Computed values

[HSE06+D3] rhombohedral ordered Zr0.75Ti0.25S2 (No. 166), at 1 GPa: volume = 21.9 Å3/atom
[r2SCAN+SOC] orthorhombic HfV2N2 (No. 71): volume = 11.5 Å3/atom
[r²SCAN] trigonal LiHf2Cl6 (No. 162), at 0.5 GPa: volume = 21.3 Å3/atom
[MACE-MPA-0 (machine-learned potential)] CoWAs2 (P63/mmc): volume = 15.0 Å3/atom
[r²SCAN] tetragonal ordered MgSe0.5S0.5 (No. 115), -3% uniaxial strain along [100]: volume = 24.0 Å3/atom
[r2SCAN+rVV10] orthorhombic carbon diselenide (No. 33): volume = 29.2 Å3/atom
[r²SCAN] monoclinic BaZrPbO5 (No. 15), -1% biaxial strain in the (100) plane: volume = 16.5 Å3/atom
[vdW-DF-cx] rhombohedral MnIr2Sn4 (No. 166) (remark: not the ground state): volume = 19.1 Å3/atom
[r2SCAN+D4] triclinic C2H6N10O2 (No. 2): volume = 8.8 Å3/atom; vs expt.: volume 8.77 Å³/atom (298 K, diffraction)
[MS1] hexagonal Pt2Si3 (No. 194), +3% biaxial strain in the (10-10) plane: volume = 16.2 Å3/atom
[r2SCAN+D3(BJ)] HfZrS4 (P-3m1): volume = 22.5 Å3/atom
[GGA-PBEsol] orthorhombic SbAl4PAs4 (No. 44), at 4 GPa: volume = 22.8 Å3/atom